formula	space group	system	theory	volume per atom [Å³/atom]	lab value
cubic BeO	No. 216	-	PBEsol	6.9	BeO (P63mc): volume 6.90 Å³/atom (diffraction)
rock-salt TaC	No. 225	(111) in-plane biaxial strain of -1.2%	rVV10	11.3	unstrained TaC (Fm-3m): volume 11.04 Å³/atom (diffraction)
rock-salt YN	-	(111) in-plane biaxial strain of -1%	PBEsol	14.1	unstrained YN (Fm-3m): volume 14.65 Å³/atom (diffraction)
orthorhombic RbNa5As2	No. 71	(010) in-plane biaxial strain of +0.5%	PET-OMat-S (machine-learned potential)	33.1	-
CdZn4S2Se3	Imm2	-	PBEsol+D3(BJ)	21.4	-
monoclinic C	No. 12	uniaxial strain ε = -0.5% along [100]	r2SCAN	6.1	unstrained C (Fd-3m): volume 5.67 Å³/atom (293 K, diffraction)
hexagonal BaMoSe3	No. 194	at 1 GPa	PBEsol	24.3	-
rhombohedral C4Si	No. 160	uniaxial strain ε = +2.4% along [0001]	r2SCAN	7.7	-
orthorhombic Fe3Co	No. 71	-	r2SCAN	11.5	-
tetragonal Au5Zn4Ge	No. 123	at 8 GPa	r2SCAN	15.3	-
rhombohedral PbGeSe2	No. 166	-	PBEsol	24.8	-
monoclinic C6H6Se4	No. 4	at 0.5 GPa	r2SCAN+D3(BJ)	13.3	-
monoclinic Nb2TaC2	No. 15	-	r2SCAN	13.1	-
monoclinic Ta2SnO6	No. 15	uniaxial strain ε = +1% along [010]	PBEsol	12.9	unstrained Ta2SnO6 (Cc): volume 12.85 Å³/atom (diffraction)
rhombohedral AsNi2GaO6	No. 146	-	CAM-B3LYP	9.6	-
monoclinic Si2HCl5	No. 14	-	r2SCAN+D3(BJ)	26.1	-